With PBEsol, we obtain for Cs₃KBeBi₂ (No. 160) a calculated band gap of 0.7 eV.
Calculations on berndtite (tin disulfide) (No. 164) (+3% shear strain between [11-20] and [1-100]) with PBE0 yield a calculated band gap of 2.7 eV. As measured, unstrained SnS2 (P-3m1) has a band gap of 2.34 eV (indirect absorption edge at 5-300 K).
Calculations on CdBr₃ (No. 5) with evGW0@r2SCAN yield a calculated band gap of 5.1 eV.
With HSE06, we obtain for Hf₂Ti₂Ru (No. 166) a calculated band gap of 0.0 eV.
Calculations on CuAgHgSnSe₂Te₂ (No. 5) with LDA yield a calculated band gap of 0.0 eV.
Calculations on AgAl₄Si (No. 123) with PBEsol yield a calculated band gap of 0.0 eV.
With DD-RSH-CAM, we obtain for MgCa2F6 (P-31m) a calculated band gap of 13.4 eV.
With PBEsol+U, we obtain for Zn₆TiO₈ (No. 225) a calculated band gap of 1.6 eV.
Calculations on Ga₆N₂P₃As (No. 156) with AM05 yield a calculated band gap of 0.0 eV.
Calculations on ordered ScTa₀.₅Nb₀.₅O₄ (No. 2) with HSE06 yield a calculated band gap of 3.8 eV.
Calculations on hexagonal vanadium disilicide with LDA+SOC yield a calculated band gap of 0.0 eV. When it is measured, the band gap is 0 eV (a metal, no gap).
With AM05, we obtain for wurtzite MgTe (P63mc) a calculated band gap of 2.5 eV. When MgTe (P63mc) is measured, the band gap is 3.49 eV (β, wurtzite, direct).
Calculations on Sr₄SnTe₅ (No. 139) (+1.5% uniaxial strain along [001]) with GW (G0W0@PBE) yield a calculated band gap of 1.2 eV.
Calculations on ordered In₀.₂₅Ga₀.₇₅As (No. 121) with rVV10 yield a calculated band gap of 0.0 eV. Experimentally, In0.25Ga0.75As (alloy, F-43m) has a band gap of 1.18 eV (film, strained on GaAs, optical measurement).
Calculations on CdZn2S2Se (Imm2) with HSE06 yield a calculated band gap of 2.3 eV.
Calculations on ordered RbMgP₀.₅Sb₀.₅ (No. 99) with evGW0@r2SCAN yield a calculated band gap of 2.2 eV.
With HSE06+D3(BJ), we obtain for SO₃ (sulfur trioxide) (No. 14) (+4.5% shear strain between [001] and [010]) a calculated band gap of 7.8 eV.
With rev-vdW-DF2, we obtain for SiAsH (No. 160) (on the lattice of SiPH) a calculated band gap of 1.4 eV.
Calculations on In₂GaF₅ (No. 107) with QSGW yield a calculated band gap of 5.5 eV.
Calculations on TlGaF6 (R-3) with PBEsol yield a calculated band gap of 2.9 eV.
With revM06, we obtain for hexagonal magnesium boron nitride a calculated band gap of 4.3 eV.
Calculations on RbCsI2Se6 (Pm) with LDA yield a calculated band gap of 0.2 eV.
Calculations on K2PbHgCl6 (R3) with vdW-DF2 yield a calculated band gap of 1.8 eV.
With GW (G0W0@HSE06), we obtain for CdTiO₃ (cadmium titanate) (No. 161) (on the lattice of MgTiO3) a calculated band gap of 4.5 eV. Experimentally, unstrained CdTiO3 (Pnma) has a band gap of 2.8 eV (powder, diffuse reflectance).
With PBEsol, we obtain for EuLaPd₂Sb₂ (No. 164) a calculated band gap of 0.0 eV.
With HSE06, we obtain for ordered Cd₀.₄Hg₀.₄Zn₀.₂S (No. 44) a calculated band gap of 1.4 eV.
Calculations on NbTaAl (No. 74) with r2SCAN+SOC yield a calculated band gap of 0.0 eV.
With PBEsol, we obtain for wurtzite CdS (P63mc) (-1% uniaxial strain along [1-100]) a calculated band gap of 1.1 eV. Experiment gives unstrained CdS (P63mc) a band gap of 2.5 eV.
Calculations on Ti₃WNi₂ (No. 123) with LDA yield a calculated band gap of 0.0 eV.
With evGW@r2SCAN, we obtain for RbK₂ReO₄ (No. 82) (at 15 GPa) a calculated band gap of 5.7 eV.
With HSE06, we obtain for Cs₂CdCl₂Br₂ (No. 139) a calculated band gap of 4.0 eV.
Calculations on B20 NiSi (P213) (-3% biaxial strain in the (001) plane) with HSE06 yield a calculated band gap of 0.0 eV. In the lab, unstrained NiSi (Pnma) shows a band gap of 0 eV (metallic, no gap).